Calculated properties

r2SCAN run on rhombohedral Pt15Sc16WO56 (platinum scandium tungsten oxide) (R-3m) finished: density = 8.15 g/cm³, energy above competing phases = 36 meV/atom, cohesive energy = 5.79 eV/atom
r²SCAN, against HSE06's band edges run on tetragonal ordered BeGe0.5Si0.5N2 (I-4), vanadium dopant on a Si site finished: defect's donor level, below the conduction-band bottom = 2.13 eV, defect's acceptor level, above the valence-band top = 3.62 eV, defect's deepest level, from the nearer band edge = 2.13 eV
r²SCAN+rVV10 run on cubic InN (indium nitride) (F-43m), spin-unpolarized finished: volume = 15.5 Å³/atom [experiment: InN (P63mc): volume 15.39 Å³/atom (diffraction)]
HSE06 run on AgPtPS2 (P21/c) finished: volume = 20.6 Å³/atom
r2SCAN run on Cr (Pm-3n), (321) surface, no spin finished: surface energy = 3.88 J/m2 [experiment: Cr (bcc, Im-3m): mean surface energy 2.2 J/m²]
r2SCAN run on tetragonal Cu-Au compound Cu2Au3 (I4/mmm) finished: volume = 15.2 Å³/atom
r2SCAN run on orthorhombic Co3B (tricobalt boride) (Pnma), (121) surface finished: work function = 4.76 eV
r²SCAN, at 300 K with vibrations run on rhombohedral Mg-Ir-Cu compound Mg2IrCu3 (R-3m) finished: volume at 300 K with vibrations by r2SCAN = 14.64 Å³ per atom